Computed values

Sc₄AlInN₆ (space group C2), nitrogen-site silicon (Si_N) (site 1 of 3), 1-in-24 replacement / DFT-LDA / theoretical maximum gap around the Fermi energy: 0.336 eV / theoretical HOMO-LUMO gap: 0.000 eV
Hg₂PBr (space group R3m) / PBE+D3(BJ) / ΔEf: -0.11 eV per atom
Au₂O in the cuprite structure, neutral gold vacancy (V_Au), 24-atom host supercell, Au-rich regime / optB88-vdW / formation energy: 0.04 eV
FeSbAs (space group Pmn2₁), (100) slab, 6.0 Å thick film / DFT (PBEsol) (remark: doubtful) / surface formation energy: 1.38 J m⁻²
inverse spinel Mg₂SnO₄ (space group Imma), tin-site gallium (Ga_Sn), 1-in-4 replacement / r²SCAN+rVV10 (remark: doubtful) / total magnetic moment per cell: 0.000 μB / maximum local spin moment: 0.000 μB
β-Mg₂Si, (110) slab, 8.9 Å thick film / DFT (PBEsol) / mean nearest-neighbor separation: 2.694 Å / slab thickness d between the centres of the outermost atoms: 6.710 Å / shortest interatomic distance d_min: 2.671 Å
1T'-MoTe₂, isolated sheet, 2L / DFT-LDA / E_vac − EF: 4.80 eV; vs lab value: MoTe2 (1T' (monoclinic), P21/m): work function = 4.5 eV (film, UPS)
NbSiAs (space group P4/nmm) / PET-MAD-S 1.6 (machine-learned potential) / atomic volume: 16.2 Å3/atom; vs lab value: volume = 16.04 Å³/atom (diffraction)
Mg₂SO (space group P4/mmm), (110) slab, 14.6 Å thick film / DFT (PBE) / theoretical minimum direct band gap: 3.080 eV
B₃Sb₂As (space group Imm2), (100) slab, 3.6 Å thick film / r2SCAN meta-GGA / mean nearest-neighbor separation: 2.056 Å / slab thickness d between the centres of the outermost atoms: 2.318 Å / shortest interatomic distance d_min: 1.967 Å
CoPtCu (space group P3m1), (11-20) slab, 6.6 Å thick film / DFT (PBE) / net spin moment: 0.73 Bohr magnetons per atom
PdTaNbSe₆ (space group Cm), selenium-site phosphorus (P_Se) (site 1 of 6), 1-in-30 replacement / rVV10 / substitution energy E_sub: 1.07 eV
Ba2Si (space group Fm-3m), (111) surface, 13.9 Å film / HSE06 hybrid DFT / theoretical minimum direct band gap: 0.700 eV
MnFe3 (space group P-6m2), (11-20) surface, 4.9 Å film / PW91 (remark: doubtful: it includes the strain energy of another functional's geometry) / surface formation energy: 3.94 J m⁻²
Sn₅Ge₃Si₂ (space group Cm), tin-site antimony (Sb_Sn) (next to 4 Sn), 1-in-15 replacement / r2SCAN meta-GGA / substitution energy E_sub: 0.29 eV
Hg₃Zn₃TeS₂Se₃ (space group P31m) / HSE06 hybrid DFT / theoretical E_gap: 0.96 eV
GaInN₂ (space group R-3m), (10-10) slab, 4.5 Å thick film / PET-MAD-S 1.6+D3(BJ) (machine-learned potential) / surface formation energy: 1.96 J m⁻²
ZrTiSe4 (space group P2/m), sheet, 3 layers / PBE+D3(BJ) / cleaving energy: 0.54 J m⁻²
CoCuAl₂ (space group Pmn2₁), (010) slab, 9.4 Å thick film / DFT (PBE) (remark: doubtful: it includes the strain energy of another functional's geometry) / surface formation energy: 1.45 J m⁻²
Pb2CuTeO6 (space group I4/m), F substituting for O (1-fold site), 1 in 30 / r²SCAN+rVV10 (remark: doubtful: it includes the strain energy of another functional's geometry) / substitution energy E_sub: -1.47 eV
MoSeTe (space group P-3m1) / PBE+D3(BJ) / ΔEf: -0.45 eV per atom
PtCdAl₄ (space group R-3m) / DFT (PBEsol) / density of states within about 0.2 eV of the Fermi energy: 0.314 states/eV per atom
Ga4P3N (space group P-43m) / DFT (PBEsol) / ΔEf: -0.31 eV per atom
MgZnSSe (space group P3m1), (11-20) slab, 10.1 Å thick film / DFT-LDA / VBM depth below vacuum: 6.12 eV
B2 ScCd, (110) slab, 12.3 Å thick film / WC / theoretical E_gap: 0.00 eV
EuTe (space group Fm-3m), (001) slab, 9.6 Å thick film / DFT (PBEsol) / mean nearest-neighbor separation: 3.145 Å / slab thickness d between the centres of the outermost atoms: 6.538 Å / shortest interatomic distance d_min: 3.101 Å
TiSiO4 (space group Cmmm), (100) surface, 6.3 Å film / DFT (PBE) / mean nearest-neighbor separation: 1.761 Å / slab thickness d between the centres of the outermost atoms: 5.926 Å / shortest interatomic distance d_min: 1.656 Å
Al2InGaP3As (space group Cm), Cd substituting for Al (next to 2 As and 2 P), 1 in 12 / SevenNet-0 (machine-learned potential) / substitution energy E_sub: 1.43 eV
WMoS₄ (space group P-6m2), sulfur-site antimony (Sb_S) (next to 3 W), 1-in-16 replacement / r²SCAN+rVV10 / theoretical maximum gap around the Fermi energy: 0.778 eV / theoretical HOMO-LUMO gap: 0.000 eV; vs lab value: undoped WMoS4 (alloy, P63/mmc): band gap = 1.4 eV (photoluminescence at ambient conditions)
In4Se3S (space group P3m1), Hg substituting for In (site 3 of 4), 1 in 16 / PBE+D3(BJ) (remark: doubtful) / substitution energy E_sub: 1.14 eV
TaNbWSi₆ (space group P2), silicon-site indium (In_Si) (next to 1 Nb, 9 Si, 1 Ta and 3 W), 1-in-24 replacement / DFT (PBE) (remark: doubtful: it includes the strain energy of another functional's geometry) / substitution energy E_sub: 1.91 eV
MoSi2-type Hf₂Cu (space group I4/mmm), neutral interstitial oxygen (Oᵢ), supercell of 27 atoms / DFT (PBEsol) / density of states within about 0.4 eV of the Fermi energy: 0.587 states/eV per atom